Simulation summary

[rev-vdW-DF2] MoCrC2 (space group P-3m1), (10-10) surface, 4.9 Å film (remark: doubtful): work function = 4.82 eV
[r2SCAN+rVV10] monoclinic Sn3S2Se4 (space group Cm), nanosheet, 1-layer slab (remark: doubtful: it includes the strain energy of another functional's geometry): ΔHf = -0.41 eV per atom
[HSE06@PBE] monoclinic gallium monotelluride: theoretical min. direct gap = 1.306 eV [experiment: band gap 1.65 eV (room-temperature photoluminescence peak)]
[r²SCAN] δ-molybdenum mononitride (space group P6_3mc), point defect V_Mo[0] (site 2 of 2), 32-site supercell: mean outward relaxation of the nearest neighbours around the defect = 0.007 angstrom, displacement d_max of the most displaced host atom = 0.123 angstrom